Computed values

Sc2CuC2 (No. 12) by PBEsol => volume 13.3 Å³/atom
AgCd2GaSe4 (No. 42) by HSE06 => theoretical band gap 1.44 eV; vs expt.: AgCd2GaSe4 (Pmn21): band gap 1.7 eV (293 K, optical absorption edge)
tantalum tetratelluride (No. 15), point defect Rh_Ta, substitution level 1/6 by WC (remark: doubtful: it includes the strain energy of another functional's geometry) => substitution energy 1.91 eV
Nb4Ru5Co (No. 12) by LDA => density of states within about 0.2 eV of the Fermi level 0.629 states/eV per atom
YbNi2Ge2 (No. 139), neutral point defect B_i, relative to the pure elements, supercell of 25 atoms by PET-OMat-S (machine-learned potential) => formation energy 1.65 eV
InMnVF6 (No. 149), neutral point defect F_i, relative to the pure elements, supercell of 27 atoms by PBEsol => formation energy -2.92 eV
Ti3Cu2In3 (No. 189) by r2SCAN => volume 17.2 Å³/atom
ZnHfN2 (I-42d) by LDA => theoretical widest gap near the Fermi level 2.072 eV, theoretical gap between filled and empty levels 2.072 eV